Simulation summary

Experiment gives Ag2ZnSiS4 (Pc) an optical gap of 3.28 eV and an optical gap of 3.28 eV (at an unstated temperature, by diffuse reflectance spectroscopy). When Ag2ZnSiS4 (Pc) is calculated with HSE06, the calculated least direct gap is 3.07 eV and the calculated band gap with spin-orbit coupling is 2.95 eV. When ordered GeSe₀.₂S₀.₈ (C2/m) is calculated with HSE06, the calculated least direct gap is 0.14 eV. We ran HSE06 on O₁₂Tl₃Y₅ (P6₃mc) and found that its calculated least direct gap is 2.69 eV, its density is 7.00 g/cm³ and its energy above competing phases is 35 meV/atom. When HfS₃Sn (Pnma) is calculated with HSE06, the calculated least direct gap is 1.38 eV and the calculated band gap with spin-orbit coupling is 1.30 eV. When FNaO₃W (Cmc2₁) is calculated with r2SCAN, the calculated least direct gap is 3.82 eV. We ran HSE06 on AsRhSe (Pca2₁) and found that its calculated least direct gap is 2.03 eV and its calculated band gap with spin-orbit coupling is 1.46 eV. When O₅Sc₂Ti (Pnma) is calculated with HSE06, the calculated least direct gap is 4.91 eV. We ran HSE06 on CoF₆MnSn (R3) and found that its calculated least direct gap is 4.91 eV, its density is 4.10 g/cm³ and its energy above competing phases is 63 meV/atom.